Relaxed structures from a DFT study of Ru on C's site in Si2CN4 (Aea2)

They can include metastable forms and reference structures, such as a clean host or a free molecule. Learned potentials proposed many of the starting structures, and made any amorphous part.

A periodic cell (C23N96RuSi48, atomic moments summing to 1.6 μB), relaxed in r2SCAN with forces of up to 0.14 eV/Å left:
168
Lattice="0 -13.9259 0 0 0 -14.5487 10.9346 -6.963 -7.2743" pbc="T T T"
N 10.235 -16.975 -21.093
Ru 10.47 -7.058 -20.547
Si 8.794 -9.833 -19.459
Si 7.607 -18.102 -19.382
Si 10.363 -16.748 -19.396
N 8.746 -8.08 -19.422
C 8.232 -6.971 -19.245
N 10.608 -15.123 -19.018
C 10.93 -13.963 -19.037
N 7.807 -5.868 -19.041
N 7.497 -10.614 -18.653
N 10.265 -10.232 -18.663
N 8.876 -17.215 -18.643
Si 8.709 -16.763 -16.982
Si 7.682 -11.081 -16.997
Si 4.942 -9.767 -16.989
Si 10.426 -9.807 -16.998
Si 5.967 -4.121 -16.955
N 8.319 -15.123 -16.791
C 8.193 -13.923 -16.832
N 8.067 -12.722 -16.835
N 10.782 -8.165 -16.799
N 5.352 -8.144 -16.754
C 5.459 -6.942 -16.749
N 5.58 -5.744 -16.694
N 7.489 -17.706 -16.215
N 10.225 -17.113 -16.231
N 6.168 -10.737 -16.243
N 3.427 -10.108 -16.236
N 8.911 -10.142 -16.237
N 4.762 -3.144 -16.213
Si 10.386 -16.744 -14.556
Si 6.015 -11.088 -14.564
Si 3.29 -9.751 -14.558
Si 8.755 -9.776 -14.56
Si 2.252 -4.155 -14.557
Si 7.648 -18.068 -14.541
Si 4.925 -16.713 -14.537
Si 0.529 -11.023 -14.524
N 5.334 -15.1 -14.264
N 10.758 -15.116 -14.305
C 5.487 -13.906 -14.313
N 5.653 -12.713 -14.303
N 2.932 -8.128 -14.287
N 8.389 -8.149 -14.31
C 8.204 -6.958 -14.322
C 2.873 -6.927 -14.348
N 8.023 -5.767 -14.281
N 2.839 -5.723 -14.348
N 0.076 -1.481 -14.187
N 0.149 -12.567 -13.976
N 6.132 -17.706 -13.797
N 8.874 -17.102 -13.8
N 2.059 -10.675 -13.804
N 7.531 -10.738 -13.815
N 4.798 -10.128 -13.812
N 10.264 -10.138 -13.806
N 0.7 -4.027 -13.813
N 3.4 -3.109 -13.792
Si 8.719 -16.753 -12.121
Si 2.203 -11.072 -12.139
Si 7.671 -11.108 -12.138
Si 4.94 -9.766 -12.135
Si 10.411 -9.789 -12.126
Si 0.586 -4.226 -12.11
Si 5.986 -4.137 -12.122
Si 3.27 -2.767 -12.112
N 8.35 -15.127 -11.852
C 2.774 -13.877 -11.861
C 8.192 -13.933 -11.893
N 2.63 -12.68 -11.852
N 8.035 -12.737 -11.876
N 10.786 -8.167 -11.85
N 5.339 -8.15 -11.866
C 5.467 -6.952 -11.888
N 2.944 -15.069 -11.791
N 5.598 -5.755 -11.848
N 0.312 -5.84 -11.7
N 7.507 -17.728 -11.375
N 10.233 -17.12 -11.373
N 0.686 -10.711 -11.385
N 6.151 -10.749 -11.396
N 8.892 -10.15 -11.386
N 3.42 -10.099 -11.386
N 2.068 -3.756 -11.371
N 4.788 -3.151 -11.373
Si 7.658 -18.12 -9.705
Si 10.38 -16.773 -9.694
Si 4.955 -16.737 -9.695
Si 0.524 -11.095 -9.717
Si 5.975 -11.106 -9.723
Si 3.253 -9.762 -9.71
Si 8.738 -9.828 -9.701
Si 2.232 -4.125 -9.698
C 5.464 -13.924 -9.469
N 0.148 -12.733 -9.493
N 5.567 -12.723 -9.466
C 8.216 -7.011 -9.453
C 2.753 -6.941 -9.457
N 8.011 -5.823 -9.455
C 0.004 -0.005 -9.531
N 5.362 -15.124 -9.406
N 10.707 -15.145 -9.412
N 8.41 -8.2 -9.399
N 2.869 -8.142 -9.416
N 2.641 -5.742 -9.432
N 7.492 -10.78 -8.971
N 2.034 -10.738 -8.961
N 10.234 -10.265 -8.968
N 4.768 -10.128 -8.964
N 0.709 -3.783 -8.951
N 6.153 -17.734 -8.946
N 8.877 -17.165 -8.945
N 3.435 -3.146 -8.948
Si 8.692 -16.778 -7.278
Si 7.628 -11.169 -7.305
Si 2.183 -11.098 -7.285
Si 10.431 -9.98 -7.288
Si 4.92 -9.786 -7.286
Si 5.979 -4.168 -7.273
Si 0.552 -4.143 -7.275
Si 3.28 -2.798 -7.275
C 8.055 -14.003 -7.076
N 7.936 -12.806 -7.064
N 8.147 -15.203 -7.027
N 2.897 -15.105 -6.995
C 2.727 -13.913 -7.038
N 2.555 -12.721 -7.019
N 5.314 -8.171 -6.989
C 0.001 -6.961 -7.05
C 5.425 -6.971 -7.031
N 0.178 -5.769 -7.011
N 5.536 -5.772 -7.002
N 7.517 -17.811 -6.518
N 6.137 -10.755 -6.54
N 0.67 -10.742 -6.528
N 8.896 -10.288 -6.55
N 3.404 -10.136 -6.535
N 2.067 -3.778 -6.532
N 4.797 -3.152 -6.523
Si 0.524 -11.112 -4.851
Si 5.999 -11.069 -4.859
Si 3.246 -9.773 -4.858
Si 2.222 -4.134 -4.857
Si 4.925 -16.704 -4.848
N 5.292 -15.077 -4.587
C 5.504 -13.89 -4.597
N 0.173 -12.741 -4.591
N 2.876 -8.147 -4.599
C 2.751 -6.948 -4.621
N 2.632 -5.748 -4.584
C 0.01 -0.009 -4.611
N 5.729 -12.706 -4.545
N 6.124 -17.682 -4.084
N 2.034 -10.738 -4.098
N 4.763 -10.134 -4.114
N 0.698 -3.802 -4.118
N 3.412 -3.139 -4.102
Si 2.201 -11.09 -2.417
Si 0.562 -4.188 -2.45
Si 3.25 -2.784 -2.423
N 2.885 -15.092 -2.157
C 2.728 -13.899 -2.173
C 0.025 -7.005 -2.201
N 0.284 -5.829 -2.203
N 2.591 -12.702 -2.138
N 0.686 -10.739 -1.669
N 2.05 -3.771 -1.679

A periodic cell (C23N96RuSi48, charge +2), relaxed in r2SCAN:
168
Lattice="0 -13.9259 0 0 0 -14.5487 10.9346 -6.963 -7.2743" pbc="T T T"
N 10.764 -8.444 -21.188
N 10.215 -17.296 -21.09
Si 7.625 -18.165 -19.407
Si 10.393 -16.889 -19.414
Si 8.75 -9.906 -19.38
N 10.762 -15.251 -19.274
N 8.472 -8.242 -19.31
C 8.206 -7.065 -19.253
N 7.957 -5.887 -19.18
N 8.879 -17.227 -18.677
N 7.493 -10.784 -18.627
N 10.264 -10.284 -18.645
Si 8.725 -16.784 -17.016
Si 4.955 -9.785 -16.972
Si 10.421 -9.827 -16.984
Si 5.982 -4.153 -16.96
Si 7.673 -11.138 -16.948
N 8.369 -15.145 -16.834
C 8.21 -13.952 -16.781
N 10.782 -8.191 -16.817
N 8.056 -12.758 -16.678
N 5.305 -8.16 -16.687
C 5.447 -6.962 -16.704
N 5.581 -5.764 -16.654
N 10.244 -17.119 -16.265
N 7.505 -17.718 -16.235
N 6.163 -10.758 -16.208
N 3.436 -10.185 -16.245
N 8.901 -10.151 -16.226
N 4.785 -3.139 -16.225
Si 0.542 -11.101 -14.658
Si 7.665 -18.026 -14.553
Si 10.398 -16.702 -14.602
Si 3.248 -9.859 -14.572
Si 8.75 -9.724 -14.564
Si 2.287 -4.255 -14.562
Si 4.916 -16.706 -14.547
Si 6.024 -11.088 -14.525
N 10.788 -15.079 -14.37
N 2.735 -5.862 -14.359
N 5.196 -15.07 -14.259
C 5.458 -13.894 -14.267
C 10.925 -13.883 -14.324
N 2.737 -8.272 -14.283
N 8.412 -8.091 -14.333
C 2.74 -7.068 -14.348
C 8.224 -6.9 -14.315
N 5.712 -12.716 -14.208
N 8.043 -5.712 -14.228
N 6.151 -17.65 -13.809
N 8.878 -17.023 -13.838
N 2.032 -10.886 -13.84
N 7.528 -10.658 -13.781
N 4.763 -10.142 -13.81
N 10.256 -10.077 -13.782
N 0.746 -4.03 -13.764
N 3.413 -3.219 -13.794
Si 8.717 -16.621 -12.178
Si 2.213 -11.174 -12.13
Si 7.699 -10.987 -12.107
Si 4.908 -9.728 -12.148
Si 10.439 -9.68 -12.123
Si 5.979 -4.077 -12.141
Si 3.238 -2.852 -12.12
Si 0.581 -4.309 -12.043
N 2.764 -15.181 -11.879
N 8.334 -14.99 -11.925
C 2.704 -13.979 -11.893
C 8.242 -13.788 -11.886
N 5.236 -8.085 -11.916
C 0.035 -7.11 -11.895
C 5.435 -6.895 -11.914
N 2.635 -12.776 -11.849
N 8.158 -12.585 -11.781
N 10.873 -8.071 -11.829
N 0.243 -5.929 -11.751
N 5.642 -5.707 -11.844
N 7.502 -17.6 -11.409
N 10.233 -16.982 -11.417
N 0.689 -10.852 -11.389
N 6.174 -10.634 -11.387
N 3.402 -10.145 -11.404
N 4.768 -3.117 -11.376
N 8.902 -9.959 -11.33
N 2.078 -3.868 -11.343
Si 7.593 -17.951 -9.755
Si 10.372 -16.682 -9.739
Si 4.895 -16.643 -9.708
Si 0.534 -11.154 -9.695
Si 6.011 -11.009 -9.729
Si 3.245 -9.767 -9.724
Si 8.799 -9.69 -9.649
N 7.812 -5.771 -9.583
Si 2.232 -4.149 -9.647
N 5.241 -15.007 -9.469
C 5.492 -13.828 -9.492
N 5.758 -12.652 -9.459
N 2.852 -8.145 -9.482
C 0.015 -0.037 -9.486
N 10.6 -15.043 -9.396
C 10.823 -13.861 -9.425
N 0.182 -12.772 -9.379
C 2.748 -6.946 -9.428
C 8.278 -6.839 -9.421
N 2.651 -5.748 -9.312
N 8.898 -7.92 -9.193
N 6.131 -17.6 -8.956
N 8.9 -17.191 -8.961
N 2.047 -10.748 -8.966
N 4.773 -10.094 -8.97
N 7.521 -10.575 -8.936
N 10.329 -10.057 -8.884
N 0.698 -3.801 -8.929
N 3.406 -3.105 -8.936
Ru 10.579 -7.458 -8.016
Si 8.708 -16.838 -7.276
N 7.914 -12.847 -7.26
Si 7.599 -11.189 -7.31
Si 2.203 -11.067 -7.281
Si 4.936 -9.76 -7.286
Si 5.946 -4.121 -7.298
Si 3.255 -2.763 -7.254
C 8.163 -14.023 -7.152
Si 10.399 -10.136 -7.16
N 5.535 -5.751 -7.151
Si 0.528 -4.119 -7.247
C 5.456 -6.952 -7.101
N 8.418 -15.195 -7.012
N 2.896 -15.07 -6.952
C 2.739 -13.875 -6.996
N 2.588 -12.68 -6.97
N 5.402 -8.155 -7.01
N 0.126 -5.726 -6.939
N 0.674 -10.702 -6.559
N 7.481 -17.79 -6.542
N 6.13 -10.774 -6.535
N 8.891 -10.406 -6.481
N 3.415 -10.073 -6.546
N 2.045 -3.746 -6.511
N 4.771 -3.147 -6.514
Si 0.507 -11.018 -4.886
Si 3.279 -9.731 -4.867
Si 4.944 -16.747 -4.834
Si 5.979 -11.125 -4.848
Si 2.204 -4.11 -4.843
C 5.478 -13.942 -4.59
C 0.01 -13.828 -4.605
N 5.604 -12.744 -4.584
N 2.921 -8.113 -4.562
C 2.73 -6.923 -4.589
N 5.357 -15.14 -4.532
N 0.07 -12.625 -4.549
N 2.536 -5.734 -4.546
N 2.039 -10.7 -4.153
N 6.132 -17.765 -4.101
N 4.783 -10.132 -4.106
N 0.686 -3.723 -4.082
N 3.419 -3.147 -4.092
Si 2.21 -11.079 -2.498
Si 0.579 -4.131 -2.43
Si 3.273 -2.801 -2.419
C 2.675 -13.92 -2.222
N 2.464 -12.732 -2.234
N 2.822 -15.116 -2.135
N 0.082 -5.705 -2.106
N 0.711 -10.632 -1.739
N 2.076 -3.811 -1.666
N 0.111 -12.85 -0.29

A periodic cell (C23N96RuSi48, charge -4), relaxed in r2SCAN:
168
Lattice="0 -13.9259 0 0 0 -14.5487 10.9346 -6.963 -7.2743" pbc="T T T"
N 10.74 -8.019 -21.317
N 10.203 -16.982 -21.093
Ru 10.532 -6.859 -19.815
Si 7.654 -18.222 -19.376
Si 10.336 -16.676 -19.392
Si 8.769 -9.723 -19.433
C 8.65 -6.822 -19.294
N 10.366 -14.986 -19.155
C 10.886 -13.899 -19.197
N 8.564 -8.125 -19.147
N 7.73 -5.921 -19.073
N 7.503 -10.702 -18.674
N 10.201 -10.349 -18.66
N 8.848 -17.169 -18.647
C 10.896 -6.993 -17.732
Si 10.448 -9.678 -17.081
Si 8.717 -16.779 -16.987
Si 7.719 -11.075 -17.016
Si 4.97 -9.767 -17.016
N 10.872 -8.093 -17.003
Si 5.978 -4.144 -16.974
C 8.209 -13.93 -16.777
N 8.075 -12.727 -16.768
N 5.41 -8.147 -16.832
C 5.49 -6.946 -16.78
N 8.337 -15.131 -16.722
N 5.539 -5.746 -16.642
N 6.182 -10.742 -16.252
N 3.445 -10.058 -16.256
N 7.479 -17.701 -16.203
N 10.211 -17.162 -16.215
N 8.93 -10.114 -16.247
N 4.772 -3.149 -16.218
Si 10.389 -16.769 -14.569
Si 6.035 -11.074 -14.571
Si 8.772 -9.766 -14.585
Si 3.36 -9.625 -14.579
Si 7.659 -18.067 -14.54
Si 4.945 -16.711 -14.543
N 3.306 -7.939 -14.463
Si 2.194 -4.035 -14.531
C 10.927 -13.931 -14.351
Si 0.582 -11.057 -14.38
C 2.969 -6.788 -14.383
N 5.429 -15.108 -14.3
N 10.766 -15.127 -14.316
C 5.543 -13.907 -14.333
N 5.683 -12.711 -14.312
N 8.39 -8.146 -14.264
C 8.224 -6.953 -14.309
N 8.046 -5.761 -14.263
N 2.683 -5.625 -14.263
N 6.137 -17.719 -13.79
N 8.876 -17.094 -13.779
N 7.553 -10.733 -13.817
N 2.081 -10.38 -13.835
N 4.837 -10.113 -13.824
N 10.262 -10.144 -13.79
N 0.673 -3.781 -13.826
N 3.419 -3.049 -13.794
N 0.735 -12.323 -13.263
Si 1.974 -11.265 -12.316
Si 0.556 -4.165 -12.161
Si 8.738 -16.742 -12.101
Si 7.673 -11.084 -12.135
Si 4.88 -9.821 -12.121
Si 10.404 -9.79 -12.116
Si 5.994 -4.164 -12.114
Si 3.273 -2.74 -12.101
C 8.218 -13.915 -11.891
N 8.061 -12.721 -11.893
N 5.337 -8.185 -11.86
N 10.782 -8.159 -11.86
C 5.492 -6.994 -11.884
N 0.466 -5.845 -11.916
N 8.38 -15.109 -11.832
C 2.915 -13.849 -11.772
N 5.663 -5.795 -11.849
N 3.063 -15.052 -11.736
N 2.88 -12.645 -11.723
N 7.511 -17.705 -11.368
N 6.155 -10.762 -11.392
N 3.382 -10.156 -11.431
N 8.893 -10.14 -11.362
N 2.054 -3.72 -11.384
N 4.787 -3.198 -11.367
N 10.245 -17.102 -11.332
N 0.743 -10.416 -11.339
N 0.071 -12.75 -9.936
Si 0.479 -11.17 -9.819
Si 3.189 -9.831 -9.787
Si 7.671 -18.062 -9.688
Si 4.939 -16.756 -9.696
Si 5.978 -11.101 -9.714
Si 8.734 -9.763 -9.675
Si 2.192 -4.133 -9.721
Si 10.413 -16.765 -9.633
C 5.48 -13.936 -9.466
N 2.835 -8.175 -9.454
N 8.252 -8.153 -9.492
C 2.704 -6.976 -9.498
C 8.174 -6.953 -9.476
N 2.582 -5.77 -9.472
N 5.34 -15.134 -9.429
N 10.819 -15.118 -9.405
N 5.64 -12.742 -9.437
N 8.07 -5.752 -9.433
N 1.995 -10.79 -8.967
N 7.502 -10.749 -8.966
N 4.73 -10.159 -8.978
N 0.696 -3.745 -8.961
N 6.154 -17.721 -8.944
N 8.867 -17.08 -8.942
N 10.255 -10.035 -8.922
N 3.432 -3.195 -8.944
Si 8.676 -16.751 -7.253
Si 2.154 -11.129 -7.309
Si 7.67 -11.1 -7.281
Si 4.891 -9.808 -7.304
Si 5.988 -4.173 -7.268
Si 0.533 -4.131 -7.308
Si 3.259 -2.836 -7.274
Si 10.408 -9.569 -7.187
N 8.128 -15.159 -7.058
C 8.06 -13.955 -7.074
C 5.392 -6.981 -7.071
N 5.503 -5.781 -7.086
N 2.874 -15.139 -7.006
C 2.693 -13.946 -7.039
N 2.529 -12.754 -6.984
N 7.96 -12.755 -7.045
N 5.243 -8.176 -7.021
N 0.152 -5.771 -7.045
N 6.125 -10.758 -6.559
N 7.496 -17.778 -6.52
N 0.667 -10.747 -6.499
N 3.382 -10.176 -6.534
N 8.877 -10.182 -6.546
N 2.044 -3.807 -6.515
N 4.776 -3.18 -6.524
Si 6.016 -11.084 -4.875
Si 3.246 -9.809 -4.858
Si 4.94 -16.745 -4.848
Si 0.524 -11.1 -4.821
Si 2.191 -4.147 -4.833
N 5.273 -15.104 -4.604
C 5.462 -13.912 -4.634
N 0.153 -12.731 -4.563
N 5.641 -12.721 -4.605
N 2.874 -8.17 -4.617
C 2.723 -6.974 -4.62
N 2.565 -5.778 -4.565
C 0 0 -4.603
N 6.135 -17.7 -4.089
N 2.029 -10.742 -4.056
N 4.766 -10.153 -4.13
N 0.679 -3.791 -4.075
N 3.41 -3.167 -4.101
Si 2.2 -11.076 -2.357
Si 0.505 -4.089 -2.37
Si 3.264 -2.788 -2.426
N 2.923 -15.078 -2.193
C 2.779 -13.882 -2.171
C 0.01 -6.95 -2.153
N 2.672 -12.683 -2.12
N 0.14 -5.747 -2.131
N 2.042 -3.732 -1.675
N 0.655 -10.825 -1.607

A periodic cell (C23N96RuSi48, charge -3, atomic moments summing to 0.8 μB), relaxed in r2SCAN:
168
Lattice="0 -13.9259 0 0 0 -14.5487 10.9346 -6.963 -7.2743" pbc="T T T"
N 10.695 -8.029 -21.151
N 10.198 -16.916 -21.094
Ru 10.622 -6.8 -19.779
Si 7.688 -18.189 -19.384
Si 10.327 -16.612 -19.39
Si 8.722 -9.717 -19.404
C 8.649 -6.908 -19.268
C 10.857 -13.833 -19.196
N 10.357 -14.929 -19.141
N 8.319 -8.153 -19.07
N 7.901 -5.865 -19.1
N 7.511 -10.769 -18.674
N 10.207 -10.257 -18.658
N 8.847 -17.113 -18.642
C 10.847 -7.053 -17.706
Si 8.71 -16.796 -16.97
Si 7.705 -11.111 -17.005
Si 4.973 -9.785 -17.031
Si 10.424 -9.693 -17.043
Si 5.973 -4.167 -16.975
N 5.43 -8.167 -16.864
N 10.8 -8.066 -16.905
C 5.492 -6.968 -16.792
C 8.223 -13.956 -16.729
N 8.069 -12.758 -16.75
N 8.379 -15.152 -16.64
N 5.527 -5.768 -16.644
N 3.446 -10.055 -16.266
N 7.473 -17.727 -16.203
N 10.202 -17.244 -16.215
N 6.176 -10.758 -16.248
N 8.915 -10.136 -16.241
N 4.772 -3.159 -16.221
Si 10.388 -16.803 -14.575
Si 6.022 -11.075 -14.565
Si 8.761 -9.783 -14.576
Si 3.367 -9.599 -14.599
Si 7.647 -18.081 -14.535
Si 4.948 -16.71 -14.548
N 3.297 -7.912 -14.495
Si 2.197 -4.013 -14.527
N 10.764 -15.158 -14.363
C 10.927 -13.962 -14.384
Si 0.568 -10.985 -14.394
C 2.944 -6.768 -14.382
N 5.428 -15.103 -14.324
C 5.534 -13.902 -14.329
N 5.66 -12.705 -14.278
N 8.408 -8.156 -14.274
C 8.217 -6.968 -14.303
N 8.022 -5.778 -14.251
N 2.634 -5.614 -14.227
N 6.133 -17.716 -13.783
N 8.876 -17.113 -13.786
N 7.54 -10.736 -13.81
N 2.079 -10.344 -13.845
N 10.254 -10.173 -13.79
N 4.832 -10.094 -13.827
N 0.678 -3.711 -13.816
N 3.421 -3.034 -13.789
N 0.698 -12.264 -13.289
Si 2.004 -11.178 -12.312
Si 0.555 -4.098 -12.152
Si 8.735 -16.739 -12.113
Si 7.668 -11.082 -12.129
Si 4.882 -9.804 -12.122
Si 10.405 -9.794 -12.12
Si 5.99 -4.154 -12.106
Si 3.287 -2.715 -12.096
N 8.375 -15.104 -11.862
C 8.218 -13.908 -11.9
N 8.067 -12.713 -11.881
N 5.328 -8.171 -11.851
N 10.787 -8.162 -11.893
C 5.484 -6.98 -11.868
C 10.925 -6.965 -11.882
N 0.414 -5.77 -11.928
C 2.927 -13.816 -11.825
N 2.875 -12.613 -11.816
N 5.653 -5.781 -11.824
N 3.062 -15.02 -11.748
N 7.511 -17.698 -11.367
N 6.148 -10.754 -11.392
N 3.374 -10.14 -11.434
N 8.892 -10.13 -11.362
N 2.055 -3.685 -11.377
N 4.79 -3.178 -11.357
N 10.245 -17.087 -11.343
N 0.741 -10.365 -11.348
N 0.076 -12.739 -10.282
Si 0.48 -11.167 -9.86
Si 3.185 -9.842 -9.777
Si 7.68 -18.037 -9.687
Si 4.932 -16.758 -9.679
Si 10.411 -16.73 -9.65
Si 5.986 -11.106 -9.715
Si 8.728 -9.734 -9.683
Si 2.187 -4.142 -9.723
N 8.274 -8.117 -9.504
C 2.675 -6.997 -9.499
C 8.196 -6.918 -9.472
N 2.527 -5.794 -9.504
N 5.29 -15.131 -9.391
N 10.831 -15.086 -9.432
C 5.489 -13.942 -9.448
C 10.932 -13.879 -9.421
N 5.705 -12.757 -9.44
N 2.824 -8.194 -9.428
N 8.106 -5.717 -9.404
N 1.984 -10.836 -8.983
N 7.503 -10.719 -8.966
N 4.72 -10.19 -8.981
N 0.69 -3.743 -8.957
N 6.161 -17.715 -8.942
N 8.868 -17.035 -8.947
N 10.252 -9.991 -8.909
N 3.43 -3.231 -8.932
Si 8.664 -16.705 -7.26
Si 2.145 -11.174 -7.313
Si 7.676 -11.076 -7.286
Si 4.885 -9.835 -7.307
Si 0.527 -4.16 -7.304
Si 6.008 -4.194 -7.27
Si 3.263 -2.879 -7.26
Si 10.39 -9.566 -7.175
N 8.094 -15.12 -7.062
C 8.089 -13.913 -7.074
C 5.42 -7.012 -7.077
N 0.154 -5.803 -7.074
N 5.6 -5.821 -7.088
N 2.908 -15.178 -6.98
C 2.675 -13.997 -7.039
N 2.445 -12.815 -7.021
N 8.064 -12.709 -7.039
N 5.209 -8.199 -7.032
N 6.131 -10.773 -6.561
N 7.508 -17.754 -6.522
N 0.664 -10.771 -6.501
N 3.383 -10.237 -6.54
N 8.86 -10.118 -6.536
N 2.034 -3.84 -6.509
N 4.776 -3.24 -6.515
Si 6.015 -11.13 -4.882
Si 3.247 -9.842 -4.867
Si 4.941 -16.79 -4.845
Si 0.519 -11.108 -4.818
Si 2.18 -4.179 -4.824
N 2.884 -8.198 -4.657
N 5.269 -15.148 -4.602
C 5.463 -13.959 -4.647
N 5.651 -12.769 -4.636
C 2.708 -7.006 -4.628
N 0.128 -12.732 -4.54
N 2.523 -5.815 -4.546
N 6.15 -17.733 -4.091
N 2.025 -10.758 -4.055
N 4.767 -10.197 -4.138
N 0.673 -3.789 -4.065
N 3.413 -3.214 -4.098
Si 2.197 -11.076 -2.355
Si 0.496 -4.067 -2.359
Si 3.266 -2.792 -2.434
N 2.918 -15.077 -2.235
C 2.769 -13.882 -2.176
N 2.646 -12.686 -2.083
N 0.101 -5.711 -2.088
N 2.036 -3.719 -1.667
N 0.65 -10.791 -1.611

A periodic cell (C23N96RuSi48, charge -1, atomic moments summing to 0.8 μB), relaxed in r2SCAN with forces of up to 0.13 eV/Å left:
168
Lattice="0 -13.9259 0 0 0 -14.5487 10.9346 -6.963 -7.2743" pbc="T T T"
N 10.873 -8.381 -21.514
N 10.231 -16.887 -21.095
Ru 10.334 -6.992 -20.559
C 8.59 -6.83 -19.561
Si 7.635 -18.232 -19.397
Si 10.334 -16.724 -19.386
Si 8.795 -9.772 -19.441
N 8.818 -8.104 -19.355
N 7.771 -5.96 -19.096
N 10.559 -15.1 -18.968
N 8.859 -17.225 -18.656
N 7.502 -10.642 -18.656
N 10.255 -10.293 -18.646
Si 8.694 -16.785 -17.001
Si 7.683 -11.097 -17.007
Si 4.945 -9.775 -16.992
Si 10.423 -9.821 -17.006
Si 5.971 -4.155 -16.977
N 8.299 -15.147 -16.773
C 8.18 -13.945 -16.818
N 8.058 -12.742 -16.814
N 10.806 -8.183 -16.784
N 5.347 -8.157 -16.747
C 5.454 -6.955 -16.742
N 5.54 -5.757 -16.654
N 7.486 -17.733 -16.219
N 10.211 -17.128 -16.233
N 6.166 -10.749 -16.243
N 8.912 -10.161 -16.232
N 3.425 -10.111 -16.236
N 4.777 -3.149 -16.227
Si 10.377 -16.754 -14.564
Si 4.932 -16.717 -14.554
Si 6.01 -11.092 -14.565
Si 8.754 -9.789 -14.563
Si 3.292 -9.734 -14.564
Si 2.242 -4.126 -14.56
Si 7.644 -18.081 -14.549
Si 0.509 -10.974 -14.501
C 2.871 -6.904 -14.355
N 5.355 -15.105 -14.285
N 10.748 -15.123 -14.319
C 5.49 -13.909 -14.317
N 5.637 -12.713 -14.285
N 8.39 -8.159 -14.307
N 2.959 -8.104 -14.305
C 8.201 -6.968 -14.315
N 8.015 -5.778 -14.258
N 2.804 -5.703 -14.345
N 0.053 -12.477 -13.908
N 6.132 -17.708 -13.8
N 8.867 -17.111 -13.804
N 7.524 -10.743 -13.812
N 2.051 -10.636 -13.802
N 10.264 -10.153 -13.805
N 4.798 -10.119 -13.813
N 0.7 -3.967 -13.813
N 3.407 -3.099 -13.8
Si 8.719 -16.758 -12.126
Si 7.664 -11.11 -12.136
Si 2.187 -11.047 -12.143
Si 4.936 -9.761 -12.135
Si 10.408 -9.797 -12.127
Si 0.59 -4.216 -12.116
Si 5.981 -4.128 -12.124
Si 3.271 -2.748 -12.122
N 8.353 -15.13 -11.86
C 2.762 -13.856 -11.883
C 8.184 -13.936 -11.893
N 2.606 -12.661 -11.878
N 8.016 -12.743 -11.868
N 10.774 -8.17 -11.857
N 5.332 -8.141 -11.868
C 5.458 -6.942 -11.887
N 2.95 -15.046 -11.814
C 0.011 -6.998 -11.773
N 0.407 -5.861 -11.777
N 5.585 -5.745 -11.844
N 7.503 -17.725 -11.379
N 10.229 -17.124 -11.374
N 0.683 -10.674 -11.383
N 6.147 -10.737 -11.392
N 8.89 -10.159 -11.384
N 3.417 -10.092 -11.383
N 2.075 -3.736 -11.373
N 4.787 -3.136 -11.379
Si 7.659 -18.11 -9.705
Si 10.378 -16.769 -9.694
Si 4.954 -16.728 -9.698
Si 0.51 -11.104 -9.727
Si 5.968 -11.094 -9.719
Si 3.245 -9.76 -9.706
Si 8.733 -9.828 -9.699
Si 2.235 -4.117 -9.704
C 5.454 -13.913 -9.472
N 0.164 -12.749 -9.522
N 5.553 -12.711 -9.472
C 8.21 -7.006 -9.465
C 2.755 -6.937 -9.465
N 8.007 -5.818 -9.47
C 0.012 -0.022 -9.548
N 5.353 -15.113 -9.411
N 10.709 -15.136 -9.434
N 8.401 -8.195 -9.421
N 2.861 -8.138 -9.422
N 2.651 -5.736 -9.446
N 6.151 -17.724 -8.958
N 7.482 -10.767 -8.966
N 2.023 -10.737 -8.965
N 10.223 -10.271 -8.966
N 4.761 -10.118 -8.958
N 8.876 -17.153 -8.947
N 0.716 -3.793 -8.95
N 3.437 -3.141 -8.947
Si 8.674 -16.768 -7.275
Si 7.621 -11.161 -7.295
Si 2.178 -11.098 -7.289
Si 10.394 -9.955 -7.278
Si 4.914 -9.775 -7.277
Si 5.992 -4.162 -7.28
Si 0.556 -4.15 -7.278
Si 3.286 -2.8 -7.27
N 8.083 -15.203 -7.07
C 8.011 -14.002 -7.103
N 7.906 -12.805 -7.085
C 0.004 -6.97 -7.055
N 5.505 -5.763 -7.064
N 2.895 -15.106 -6.994
C 2.725 -13.914 -7.039
N 2.553 -12.721 -7.023
N 5.3 -8.162 -6.983
C 5.413 -6.963 -7.047
N 0.195 -5.779 -7.006
N 7.519 -17.813 -6.532
N 6.123 -10.756 -6.54
N 0.667 -10.746 -6.529
N 8.883 -10.311 -6.531
N 3.393 -10.134 -6.534
N 2.07 -3.781 -6.532
N 4.803 -3.154 -6.527
Si 0.522 -11.114 -4.851
Si 6.008 -11.078 -4.856
Si 3.247 -9.781 -4.853
Si 2.228 -4.136 -4.856
Si 4.956 -16.73 -4.847
N 5.312 -15.097 -4.58
C 5.506 -13.907 -4.602
N 0.166 -12.745 -4.597
N 5.702 -12.716 -4.563
N 2.872 -8.154 -4.59
C 2.748 -6.955 -4.619
N 2.623 -5.756 -4.589
C 0.001 -0.013 -4.617
N 6.14 -17.725 -4.1
N 2.03 -10.743 -4.095
N 4.763 -10.145 -4.113
N 0.702 -3.799 -4.117
N 3.426 -3.148 -4.109
Si 2.191 -11.088 -2.409
Si 0.561 -4.175 -2.445
Si 3.267 -2.786 -2.432
N 2.906 -15.089 -2.175
C 2.73 -13.898 -2.178
C 0.03 -6.997 -2.207
N 0.296 -5.822 -2.198
N 2.574 -12.703 -2.133
N 0.679 -10.73 -1.656
N 2.051 -3.755 -1.684
